Simulation summary

According to OFR2, BiAg$_{16}$Ca$_{4}$Sb$_{3}$ in P$\bar{4}$3m has a heat of formation of -0.23 eV atom⁻¹.
According to r²SCAN+D4, BiLaO$_{2}$Se in P2$_{1}$/m has a heat of formation of -2.23 eV atom⁻¹.
At the r2SCAN level, the (11-20) surface of SrPt2Ge in P63/mmc (10.8 Å film) shows a specific surface energy of 0.98 J m⁻².
According to r2SCAN, the (1 1 0) facet of Al$_{2}$Co$_{3}$Ti$_{5}$ in P4/mmm (8.1 Å film) (remark: doubtful) has a specific surface energy of 2.05 J m⁻².
At the r²SCAN+SOC level, the (1 1 0) facet of Ga$_{2}$YLa in P4/mmm (5.1 Å film) shows a density of states within about 0.2 eV of the Fermi energy of 0.778 states/eV per atom.
At the PBEsol level, the (10$\bar{1}$0) facet of cesium hexachlorostannate (Cs$_{2}$SnCl$_{6}$) in P$\bar{3}$m1 (18.7 Å film) shows an ionisation energy of 6.31 eV.
At the r²SCAN+D3(BJ)-ATM level, the (100) surface of Nb4W5 in I4/mmm (9.6 Å film) (remark: doubtful) shows a density of states within about 0.2 eV of the Fermi energy of 0.880 states/eV per atom.
At the r2SCAN level, F$_{C}$ in trigonal dititanium carbide in R$\bar{3}$m (1 in 12) shows a lattice parameter a of 3.077 Å, a c of 14.46 Å, an average distance from the impurity site to the 6 nearest atoms of 2.223 Å and a ΔV/V (per-atom volumes) of -0.162 %.
According to HSE06, iron trialuminide (FeAl$_{3}$) in P4$_{2}$/mnm has a photon energy at which the absorption coefficient reaches 10 μm⁻¹ of 1.548 eV, a power reflection coefficient at 589 nm of 44.32 %, a 589 nm refractive index of 4.561, an absorption index k at 589 nm of 1.357, a 193 nm refractive index of 1.437 and an absorption index k at 193 nm of 2.808.
At the vdW-DF2 level, the (0 1 0) facet of Cu$_{2}$TlCsCl$_{4}$ in I222 (7.9 Å film) shows an E$_{vac}$ − E$_{CBM}$ of 3.15 eV.
At the PBEsol level, N substituting for O (site 3 of 4) in MgZn3O4 in Pmc21 (1 in 16) (remark: doubtful: the moment doesn't fit the electron count, so bands are partly filled on this k-mesh) shows a total magnetization of the cell of 0.875 Bohr magnetons and a maximum local spin moment of 0.366 Bohr magnetons.
At the r2SCAN level, Ca$_{4}$SbTe$_{2}$Br in Cccm shows an average volume per atom of 31.9 A^3/atom.
According to r2SCAN, InSc$_{5}$Sb$_{2}$Te$_{4}$ in P1 has a mean bond length at the In site for 6-fold coordination of 3.100 Å.
According to r2SCAN, Ag$_{Sn}$ in 4H-tin disulfide (1 in 8) (remark: doubtful: the moment doesn't fit the electron count, so bands are partly filled on this k-mesh) has a calculated largest energy gap near the Fermi level of 0.441 eV and a calculated occupied-unoccupied gap of 0.000 eV. Experimentally, undoped SnS2 (4-layer polytype, P63mc) has a band gap of 2.22 eV (optical absorption).
At the r2SCAN level, the (1 0 0) facet of Pd$_{3}$V$_{2}$ in Cmcm (13.5 Å film) shows a magnetic moment per atom of 0.75 μB per atom.
At the HSE06 level, ordered Mg$_{0.5}$Cd$_{0.5}$S$_{0.5}$Se$_{0.5}$ in Pmc2$_{1}$ shows a calculated energy band gap of 2.87 eV.
At the PBEsol level, Li$_{Zn}$ in ZnIr$_{2}$Hf in Fm$\bar{3}$m (1 in 8) (remark: doubtful) shows a density of states within about 0.4 eV of the Fermi energy of 0.190 states/eV per atom.
According to PBEsol, V$_{Pd}^{0}$ in kotulskite (palladium monotelluride) in P6$_{3}$/mmc (32-atom cell) has a density of states within about 0.4 eV of the Fermi energy of 0.514 states/eV per atom.
At the SevenNet-0 (machine-learned potential) level, RhFeS$_{4}$ in P2$_{1}$/c (remark: without LO-TO splitting) shows a maximum zone-center phonon frequency (no LO-TO splitting) of 345 cm⁻¹.
At the PBEsol level, Ta$_{Sc}$ in ZnScMg$_{2}$ in I4/mmm (1 in 10) (remark: doubtful) shows a substitutional energy of 1.70 eV.
At the PBEsol level, Au$_{Bi}^{0}$ (next to 4 Au, 3 Bi and 3 In) in BiInAu in P3m1 (36-atom cell, from the pure elements) (remark: doubtful) shows a defect formation enthalpy ΔH$_{f}$ of 0.33 eV.
According to PBEsol, Mg substituting for As in Cu3AsS4 in Pmn21 (12.5% Mg) has a density of states within about 0.4 eV of the Fermi energy of 0.339 states/eV per atom.
At the r²SCAN+D4 level, the (0 1 0) facet of Zn$_{3}$SeTe$_{2}$ in Cc (18.8 Å film) shows an ionisation energy of 5.49 eV.
According to vdW-DF3-opt2, the (1 0 0) facet of Ga$_{2}$MgSiAs$_{4}$ in I$\bar{4}$2m (14.4 Å film) (remark: doubtful: it includes the strain energy of another functional's geometry) has a specific surface energy of 1.20 J m⁻².